DFT results

Compound	Symmetry	Functional	Remark	Result	lab value
BaGeSiO₅	P2₁/m, no. 11	HSE06	-	calculated smallest valence-to-conduction band separation at the same k-point 5.69 eV; crystal density 4.13 g/cm^3; ΔE vs. competing phases 22 meV per atom	-
ilmenite-type NiMnO₃	R-3, no. 148	r²SCANh	-	calculated smallest valence-to-conduction band separation at the same k-point 3.06 eV; crystal density 5.78 g/cm^3; ΔE vs. competing phases -47 meV per atom	NiMnO3 (rhombohedral, R-3): band gap = 2.2 eV (nanostructure, UV-visible absorption)
Tl₂VF₄	I4/mmm, no. 139	r²SCAN+U	-	calculated smallest valence-to-conduction band separation at the same k-point 0.84 eV	-
Cs₄KAu₃Cl₂	P4mm, no. 99	HSE06	-	calculated smallest valence-to-conduction band separation at the same k-point 1.84 eV; calculated band-gap energy (incl. SOC) 0.90 eV	-
pyrite-type CdO₂	-	HSEsol	-	calculated smallest valence-to-conduction band separation at the same k-point 3.08 eV; calculated band-gap energy (incl. SOC) 3.04 eV; crystal density 6.60 g/cm^3; ΔE vs. competing phases 163 meV per atom	-
Mg₁₁Al₂O₂(NH)₂(CN₂)₉Cl₂	P-3m1, no. 164	HSE06	-	calculated smallest valence-to-conduction band separation at the same k-point 0.99 eV	-
TlScSe₂	R-3m, no. 166	HSE06	-	calculated smallest valence-to-conduction band separation at the same k-point 1.95 eV; calculated band-gap energy (incl. SOC) 0.89 eV	-
Ca₂Sc₂O₅	Pnma, no. 62	HSE06	-	calculated smallest valence-to-conduction band separation at the same k-point 5.33 eV; crystal density 3.40 g/cm^3; ΔE vs. competing phases 71 meV per atom	-
Hf₂ZrN₄	Cmcm, no. 63	HSE06	-	calculated smallest valence-to-conduction band separation at the same k-point 1.00 eV; calculated band-gap energy (incl. SOC) 0.74 eV	-
CdAl2SiN4	Cmc21	HSE06	-	calculated smallest valence-to-conduction band separation at the same k-point 3.63 eV; crystal density 4.68 g/cm^3	-
Sb4TeSe5	Pmn21	HSE06	-	calculated smallest valence-to-conduction band separation at the same k-point 1.20 eV; calculated band-gap energy (incl. SOC) 0.96 eV	-
LaDyAl₂O₆	R32, no. 155	HSE06	4f levels left out	calculated smallest valence-to-conduction band separation at the same k-point 6.25 eV	-
Fe₄C₁₃O₁₂S₄	P-1, no. 2	HSE06	-	calculated smallest valence-to-conduction band separation at the same k-point 3.74 eV	-
MgSc₂SnO₆	R-3, no. 148	HSE06	-	calculated smallest valence-to-conduction band separation at the same k-point 5.79 eV; calculated band-gap energy (incl. SOC) 5.71 eV	-
Al2GeO5	C2/c	HSE06	-	calculated smallest valence-to-conduction band separation at the same k-point 6.20 eV; calculated band-gap energy (incl. SOC) 6.18 eV	-
Ra₂PO₂N₂H	Pnma, no. 62	HSE06	-	calculated smallest valence-to-conduction band separation at the same k-point 4.33 eV	-
Y₂Th₄SnSe₁₂	C2/m, no. 12	r²SCAN+rVV10	-	calculated smallest valence-to-conduction band separation at the same k-point 2.29 eV	-
In₄SnS₈	R3m, no. 160	HSE06	-	calculated smallest valence-to-conduction band separation at the same k-point 1.37 eV	In4SnS8 (Fd-3m): band gap = 2.0 eV (approximate)
Ba3Ti2O6(O2)	C2/m	r²SCAN+U+rVV10	-	calculated smallest valence-to-conduction band separation at the same k-point 2.36 eV	-
WMo2Te6	Cmcm	HSE06	-	calculated smallest valence-to-conduction band separation at the same k-point 1.37 eV; calculated band-gap energy (incl. SOC) 1.01 eV	-
Na₃PtO₄	P2/c, no. 13	r²SCANh	-	calculated smallest valence-to-conduction band separation at the same k-point 0.99 eV; crystal density 5.91 g/cm^3; ΔE vs. competing phases 30 meV per atom	-
Ga₈SbBr₈Cl₇	P2, no. 3	rev-vdW-DF2	-	calculated smallest valence-to-conduction band separation at the same k-point 0.97 eV	-
Rb6Li2Cu4Te3S3	Amm2	HSE06	-	calculated smallest valence-to-conduction band separation at the same k-point 2.67 eV	-
KV3O8	P21/m	HSE06	-	calculated smallest valence-to-conduction band separation at the same k-point 3.64 eV	smallest direct gap = 2.23 eV (powder, diffuse reflectance)